[r2SCAN] HfZr3Nb in P-1: volume = 22.0 Å³ per atom
[r2SCAN] Pt3CuSn in C2/c: volume = 15.6 Å³ per atom
[r2SCAN+rVV10] C5H3Br2N in Pnma: volume = 13.9 Å³ per atom [experiment: volume = 14.37 Å³/atom (90 K, diffraction)]
[r2SCAN] TlB3O5 in C2/c: volume = 10.9 Å³ per atom [experiment: TlB3O5 (P212121): volume = 12.18 Å³/atom (diffraction)]
[r2SCAN] Nb6VRh in I4/mmm: volume = 16.9 Å³ per atom
[r2SCAN] TiCu4Zn8 in I4/mmm: volume = 13.5 Å³ per atom
[r2SCAN] Sr2MgPt4Sn3 in P-4m2: volume = 22.8 Å³ per atom
[r2SCAN+rVV10] Tl2DyBiSe4 in P2/m: volume = 29.0 Å³ per atom
[r2SCAN+U] MnAl2WO8 in Cmmm: volume = 9.6 Å³ per atom
[r2SCAN+rVV10] PdTe2Se in P-1: volume = 27.6 Å³ per atom
[r2SCAN+rVV10] AuInSe2 in P-42_1m: volume = 26.8 Å³ per atom
[r2SCAN+U] TlCoScF6 in C2/m: volume = 16.9 Å³ per atom
[r2SCAN] Sr2Ca6Pt in Fm-3m: volume = 41.8 Å³ per atom
[r2SCAN+rVV10] Ge3BrCl5 in C2/m: volume = 27.3 Å³ per atom
[r2SCAN] Pd4AgZn3 in Pmmm: volume = 14.5 Å³ per atom
[r2SCAN] BaSrSi in Pnma: volume = 36.2 Å³ per atom